First-principles data

In6Ti5 (space group C2/m), vanadium at the Ti position (site 2 of 3), 1 out of 15; PET-OMat-S (machine-learned potential); substitution energy: 0.6 eV
Cd2SnS2Se (space group P3m1), (11-20) surface, 9.9 Å film; SOGGA; electron affinity: 4.3 eV
Cu3PSe4 (space group P-43m), I at the Se position, 1 out of 16; HSE06; density of states within about 0.4 eV of the Fermi level: 0.231 states/eV per atom
PtSrH4 (space group Immm), (001) surface, 3.5 Å thick film; vdW-DF3-opt1; calculated smallest direct gap: 1.710 eV
NiC4N6 (space group P4_2/mnm); HSE06; calculated widest gap near the Fermi level: 4.374 eV; calculated gap between filled and empty levels: 4.374 eV; largest spin moment on one atom: 1.757 μB [observed: NiC4N6 (Pnnm): ordered moment 2.21 μB (for Ni, neutron powder diffraction)]
palmierite-type V2Sr3O8, Hf at the vanadium position, 1 out of 4; HSE06; calculated widest gap near the Fermi level: 4.180 eV; net spin moment of the cell: 1 μB; largest spin moment on one atom: 0.266 μB [observed: undoped V2Sr3O8 (R-3m): band gap 3.45 eV (powder, 295 K, UV-visible diffuse reflectance)]
ordered In0.6Ga0.4Te0.6Se0.4 (space group I4/mmm), (100) surface, 4.2 Å thick film; r2SCAN; work function: 4.7 eV
KPdH (space group Cmcm), (100) surface, 8.2 Å film; HSE06; calculated band gap: 1.4 eV